DFT results

Within HSE, rhombohedral TaNbCo3Cu intermetallic (space group R3m, No. 160) (ε_biax = +1.5% in the (0001) plane) is found to have a density of states within about 0.2 eV of the Fermi level of 0.393 states/eV per atom, an energy relative to the unstrained cell of 7.097 meV/atom and a mean in-plane stress, positive in tension of 5.871 GPa.

tetragonal beryllium oxide (BeO) (space group P4_2/mnm, No. 136) was studied in PBEsol0, where its calculated band gap equals 9.71 eV. In experiments on BeO (P63mc), the band gap is 10.6 eV.

Within PET-OMat-S (machine-learned potential), tetragonal YNi2GeP (space group I4mm, No. 107) is found to have an elastic constant C44 of 77.32 GPa, a Poisson's ratio (Hill average) of 0.294, a longitudinal speed of sound in a polycrystal of 5.530 km/s, a transverse speed of sound in a polycrystal of 2.988 km/s and an elastic Debye temperature of 401.8 K.

MnP-type PdSi (space group Pnma) (-3% biaxial strain in the (001) plane) was studied in optB88-vdW, where its volume equals 15.0 Å³ per atom. When unstrained PdSi (Pnma) is measured, the volume is 14.51 Å³/atom (diffraction).

Ba2CaWO6 (space group C2/m) (+1% uniaxial strain along [001]) was studied in GGA-PBEsol, where its energy relative to the unstrained cell equals 0.730 meV/atom and its uniaxial stress, positive in tension equals 1.601 GPa.

Within SOGGA, tetragonal Ba2SbBr (space group P4/mmm, No. 123) is found to have an elastic constant C33 of 92.13 GPa, an elastic constant C44 of 9.07 GPa, a Poisson's ratio (Hill average) of 0.264, a longitudinal speed of sound in a polycrystal of 3.148 km/s, a transverse speed of sound in a polycrystal of 1.782 km/s and an elastic Debye temperature of 173.6 K.

orthorhombic BaSrI2Br2 (space group Pmn2_1, No. 31) was studied in r²SCAN+D3(BJ), where its mean electronic relative permittivity equals 3.827 and its long-wavelength refractive index (mean over directions) equals 1.956.

Within r²SCAN, trigonal Pt3Ag2Cu intermetallic (space group P-3m1, No. 164) (uniaxial strain ε = -2% along [11-20]) (remark: without LO-TO splitting) is found to have a top optical phonon of 236 cm⁻¹.